## In2Ga3P5 (Imm2), +0.8% biaxial strain in the (100) plane
DD-RSH-CAM results
computed smallest direct gap: 1.792 eV
experiment: Ga0.6In0.4P (alloy, F-43m): band gap 1.85 eV (approximate; 30-35 nm film made by In ion implantation of GaP(111) and annealing)

## LiPAsN (I212121)
hybrid DFT (HSE06) results
computed smallest direct gap: 1.899 eV

## Cs2 H6 Si1 (Fm-3m, #225), uniaxial [001] strain of +2%
GAM results
computed smallest direct gap: 2.385 eV

## C6 Cl3 F3 (C2/c, #15)
r²SCAN0 results
computed smallest direct gap: 5.894 eV

## CH6N3O4Re (P-1, #2), at p = 2 GPa
DD-RSH-CAM+SOC results
computed smallest direct gap: 6.489 eV
median of the optical transition energies: 11.78 eV

## hexagonal lanthanum oxide, [11-20], [1-100] shear strain component = +5.4%
hybrid DFT (HSE06) results
computed smallest direct gap: 5.443 eV
elastic strain energy: 6.567 meV/atom
τ_shear: 2.382 GPa
experiment: La2O3 (C-form, Ia-3): optical gap 5.6 eV (film, onset of strong absorption, UV absorption edge)

## Ba2SnTeS6 (Pmn21)
AM05 results
computed smallest direct gap: 0.934 eV

## silica (P212121, #19), -0.5% isotropic strain within the (001) plane
hybrid DFT (HSE06) results
computed smallest direct gap: 7.419 eV
experiment: unstrained SiO2 (P42/mnm): optical gap 8.75 eV (single crystal, 290 K, optical absorption threshold)